Compound; Space group; Case; Method; Remark; Calculated lowest direct band-gap energy E_dir [eV]; experimental value
SnCN2H5Cl3; Amm2; -; PBEsol; -; 1.505; -
rhombohedral KIO3; R3m; started as R3; rSCAN; -; 2.912; KIO3 (P1): optical gap 4.02 eV (single crystal, 298 K, optical absorption edge)
β-Sn3N4; P63/m; started as P63; HSEsol; -; 1.296; Sn3N4 (Fd-3m): band gap 1.6 eV (powder, soft X-ray absorption and emission spectroscopy)
Cs2LiGaCl6; R-3m; cell parameters taken from Cs2LiScCl6; PBE; -; 2.924; -
YSc2N3; C2/m; biaxial ε∥ = +1%, (001) plane; PBE0; -; 2.407; -
ZrO2; P4_2/nmc; -; HSE06; -; 5.863; ZrO2 (tetragonal, P42/nmc): smallest direct gap 5.87 eV (film, nanostructure, 5 nm layers in Al2O3 nanolaminate, Al2O3 absorption subtracted, optical transmission and reflection)
rock-salt SnTe; -; -; PBE; doubtful: the gap is so narrow that the bands may be crossed or inverted; 0.070; band gap 0.3 eV (NaCl type)
GaAl2P3; P3m1; -; GW (G0W0@PBE); -; 3.029; -
B1 BaSe; -; at a pressure of 1.5 GPa; r2SCAN; -; 2.488; BaSe (NaCl structure, Fm-3m) at ambient pressure: smallest direct gap 3.66 eV (2 K, at X)
TiSiO4; Cmmm; (010) in-plane biaxial strain of +1.5%, no out-of-plane cell relaxation; PBE0; -; 3.419; -
CdZnSeS; Pmm2; biaxial ε∥ = -1%, (001) plane; PBE+D4; -; 0.928; Cd0.5Zn0.5S0.5Se0.5 (wurtzite, P63mc): band gap 2.43 eV (film, 300 K, optical transmission)
ZrSi3C4; P3m1; -; HSE06; -; 1.097; -
Ge11Si; P3m1; -; HSE06+D3(BJ); -; 0.880; -
GaBN2; P3m1; -; GW (G0W0@PBE); -; 4.774; -
Hg3Zn3S5Se; P3m1; biaxial ε∥ = +1%, (0001) plane; HSE06; -; 0.662; -
SnO2; I4_1/amd; cell parameters taken from TiO2; GW (G0W0@PBEsol); -; 6.396; unstrained SnO2 (rutile, P42/mnm): band gap 3.5 eV
ScAlO3; R3c; at a pressure of 2 GPa; B3LYP; -; 7.047; -
Sn3Ge2SiN8; Pm; -; WC; -; 1.062; -
SiGe; P6_3mc; initial space group P63mc; GW (G0W0@PBE); -; 0.826; -
Na2TaSbO6; R-3; at a pressure of 9 GPa; HSE06@PBE; -; 5.156; -
HfZrO4; I4_1/a; -; PBE0@PBE; -; 7.038; -
Cd2Bi2S4IBr; Cm; (001) in-plane biaxial strain of +3.6%, no out-of-plane cell relaxation; r2SCAN; -; 1.942; -
Be4Se3S; P-43m; biaxial ε∥ = -3%, (111) plane; GW (G0W0@PBE); -; 3.397; -
InGa2AlO6; R3; shear strain of +3.38% between the [0001] and [11-20] directions; r2SCAN; -; 3.598; -